Computed values

crystal; symmetry; case; experimental value; method; remark; result
CsBi2F7; Cmmm, no. 65; -; -; r2SCAN+D3(BJ)-ATM; -; theoretical bandgap energy 4.20 eV
MgTl2SiSe4; I-42m; -; -; HSE06; -; formation enthalpy -0.75 eV/atom
SnGe2; P-3m1, no. 164; -; -; v2-sregTM; -; electronic DOS in a window of about ±0.2 eV centered on the Fermi energy 0.040 states/eV per atom
WV2; Fd-3m, no. 227; -; -; r2SCAN; -; "Poisson's ratio (Hill) 0.323; polycrystalline longitudinal sound velocity 5.848 km s⁻¹; aggregate shear-wave velocity VS 2.991 km s⁻¹; ΘD (elastic) 413.0 K"
LaIrP; P63/mmc, no. 194; -; -; r2SCAN; -; volume per atom 20.8 Å³/atom
2H-tantalum disulphide; -; ε_biax = +1.5% in the (0001) plane; "unstrained TaS2 (2s, P63/mmc): a = 3.315, c = 12.1 Å; unstrained TaS2 (hexagonal, P63/mmc): density 6.86 g/cm³"; r2SCAN+D3(BJ); -; "lattice parameter along the a axis 3.370 angstrom; cell length c 12.05 angstrom; D_calc 6.867 g/cm3; mean nearest-neighbour (NN) spacing 2.479 angstrom; d_min(Ta–first shell) 2.479 angstrom; longest Ta bond length in the first coordination shell 2.479 angstrom"
delafossite LaCuO2; -; -; highest zone-centre phonon 652 cm⁻¹ (3-layer polytype, powder, Raman); PBEsol+D3(BJ); without LO-TO splitting; maximum zone-center phonon frequency (no LO-TO splitting) 651 cm⁻¹
LaHgHfAs3; P21/m, no. 11; -; -; HSE03; -; volume per atom 23.4 Å³/atom
Na2YCuI5Br; P1, no. 1; -; -; r2SCAN; -; volume per atom 36.8 Å³/atom
Ta2WV; P4/mmm, no. 123; -; -; LAK; -; "electronic DOS in a window of about ±0.2 eV centered on the Fermi energy 1.218 states/eV per atom; average vF 4.690 10⁵ m/s"
ordered FrAuSe0.5S0.5; Amm2, no. 38; -; -; r2SCAN+rVV10; -; energy of mixing ΔE_mix (reference states: FrAuSe and FrAuS, both in space group Cmcm) 1.632 meV atom⁻¹
Zn2SnS4; I-4, no. 82; -; -; PBEsol; -; ΘD (elastic) 291.5 K